PET-OMAD-S (machine-learned potential) run on AuY2P3 (#187) (remark: without LO-TO splitting) finished: highest optical phonon frequency at Γ = 277 1/cm
MACE-MPA-0 (machine-learned potential) run on GaAlSe3 (#155) (remark: without LO-TO splitting) finished: highest optical phonon frequency at Γ = 265 1/cm
PBEsol+D3(BJ) run on MgGeN2 (#156) (remark: without LO-TO splitting) finished: highest optical phonon frequency at Γ = 819 1/cm
PBE run on Co2MnGe (#225) (remark: without LO-TO splitting) finished: highest optical phonon frequency at Γ = 264 1/cm
MACE-MPA-0 (machine-learned potential) run on NiPtMo (#44) (remark: without LO-TO splitting) finished: highest optical phonon frequency at Γ = 193 1/cm
LDA run on ordered HgSe0.5S0.5 (#115), ε_biax = -3.6% in the (100) plane, all other strains zero (remark: without LO-TO splitting) finished: highest optical phonon frequency at Γ = 279 1/cm
PBEsol run on AlCoAg (#107), biaxially strained by +1.5% in the (001) plane (remark: without LO-TO splitting) finished: highest optical phonon frequency at Γ = 311 1/cm
MACE-MPA-0 (machine-learned potential) run on YScAl2N4 (Pmmm) (remark: without LO-TO splitting) finished: highest optical phonon frequency at Γ = 686 1/cm
PET-OMat-S (machine-learned potential) run on ZnSiN2 (#156), biaxially strained by +1.2% in the (0001) plane (remark: without LO-TO splitting) finished: highest optical phonon frequency at Γ = 976 1/cm
PBEsol run on HfSiO4 (#3) (remark: without LO-TO splitting) finished: highest optical phonon frequency at Γ = 1068 1/cm [measured: HfSiO4 (I41/amd): highest zone-centre phonon = 1018 cm⁻¹ (Raman spectroscopy)]
GFN1-xTB (tight binding) run on ordered Sn0.125Si0.875C (#156) (remark: without LO-TO splitting) finished: highest optical phonon frequency at Γ = 870 1/cm
PBEsol run on ordered MgS0.5Se0.5 (#115), biaxially strained by -1% in the (001) plane (remark: without LO-TO splitting) finished: highest optical phonon frequency at Γ = 332 1/cm
SevenNet-l3i5 (machine-learned potential) run on PdRu3Ge2Si2 (Pm) (remark: without LO-TO splitting) finished: highest optical phonon frequency at Γ = 368 1/cm
PBEsol run on wurtzite MgO (P63mc), -3% biaxial strain in the (11-20) plane (remark: without LO-TO splitting) finished: highest optical phonon frequency at Γ = 561 1/cm [measured: unstrained MgO (rocksalt, Fm-3m): highest zone-centre phonon = 396 cm⁻¹ (single crystal, 300 K, infrared spectroscopic ellipsometry)]
PBEsol run on ordered PbZr0.5Ti0.5O3 (#25) (remark: without LO-TO splitting) finished: highest optical phonon frequency at Γ = 714 1/cm
PET-OMat-S (machine-learned potential) run on Pt2NCl (#115), biaxially strained by +1.6% in the (001) plane (remark: without LO-TO splitting) finished: highest optical phonon frequency at Γ = 703 1/cm
EAM (force field) run on Ag3Fe (Fm-3m) (remark: without LO-TO splitting) finished: highest optical phonon frequency at Γ = 178 1/cm
PBEsol run on rutile SnO2 (#136) (remark: without LO-TO splitting) finished: highest optical phonon frequency at Γ = 720 1/cm [measured: highest zone-centre phonon = 777 cm⁻¹ (rutile, single crystal, B2g mode)]
PET-OMat-S (machine-learned potential) run on ordered CdSe0.5Te0.5 (#156), biaxially strained by +1.6% in the (0001) plane (remark: without LO-TO splitting) finished: highest optical phonon frequency at Γ = 160 1/cm
PBEsol run on ordered Ga0.5Al0.5P0.5Sb0.5 (#25) (remark: without LO-TO splitting) finished: highest optical phonon frequency at Γ = 395 1/cm
PET-OMAD-S+D3(BJ) (machine-learned potential) run on InTe (#194) (remark: without LO-TO splitting) finished: highest optical phonon frequency at Γ = 209 1/cm
SevenNet-l3i5 (machine-learned potential) run on TaLaMg2O6 (#123) (remark: without LO-TO splitting) finished: highest optical phonon frequency at Γ = 778 1/cm
PBE run on BaS2 (#15), [100]–[010] shear strain: +2.25% (remark: without LO-TO splitting) finished: highest optical phonon frequency at Γ = 452 1/cm [measured: BaS2 (C2/c): highest zone-centre phonon = 474 cm⁻¹ (nanostructure, Raman)]
PET-OMAD-S (machine-learned potential) run on GeSb2SeTe3, nanosheet, in-plane εxx = εyy = +1% (remark: without LO-TO splitting) finished: highest optical phonon frequency at Γ = 178 1/cm